- Fe29InO40 (I-4): r²SCAN+U largest atomic magnetic moment 3.95 μ_B, magnetization 0.72 T, energy by which FM order is favored over the best competing order -174 meV per magnetic atom
- orthorhombic SrV<sub>10</sub>O<sub>15</sub> (Cmce, orthorhombic): r²SCAN+U (remark: the magnetic order is undecided) largest atomic magnetic moment 1.73 μ_B, magnetization 0.00 T, energy by which FM order is favored over the best competing order -58 meV per magnetic atom
- TiTaSi (I4/mmm): r²SCAN largest atomic magnetic moment 0.33 μ_B, magnetization 0.00 T, magnitude of the spin polarisation of the Fermi-level density of states 0.00 %, energy by which FM order is favored over the best competing order -8 meV per magnetic atom
- tetragonal FeTiTaO<sub>6</sub> (P4<sub>2</sub>nm, tetragonal): r²SCAN+U largest atomic magnetic moment 4.02 μ_B, magnetization 0.00 T, energy by which FM order is favored over the best competing order -7 meV per magnetic atom
- alpha-manganese orthogermanate: r²SCAN+U largest atomic magnetic moment 4.26 μ_B, magnetization 0.00 T, energy by which FM order is favored over the best competing order -21 meV per magnetic atom
- tetragonal Fe<sub>2</sub>Ir<sub>3</sub> (I4/mmm, tetragonal): r²SCAN largest atomic magnetic moment 3.08 μ_B, magnetization 0.00 T, magnitude of the spin polarisation of the Fermi-level density of states 0.00 %, energy by which FM order is favored over the best competing order -187 meV per magnetic atom
- orthorhombic Mn<sub>2</sub>FeGa<sub>3</sub> (Cmce, orthorhombic): r²SCAN largest atomic magnetic moment 3.40 μ_B, magnetization 0.00 T, magnitude of the spin polarisation of the Fermi-level density of states 0.00 %, energy by which FM order is favored over the best competing order -79 meV per magnetic atom
- mullite-type Bi<sub>2</sub>Fe<sub>4</sub>O<sub>9</sub>: r²SCAN+U largest atomic magnetic moment 3.95 μ_B, magnetization 0.00 T, energy by which FM order is favored over the best competing order -190.9 meV per magnetic atom; vs expt.: ordered moment = 3.52 μB (single crystal, for Fe, 15 K, single-crystal neutron diffraction)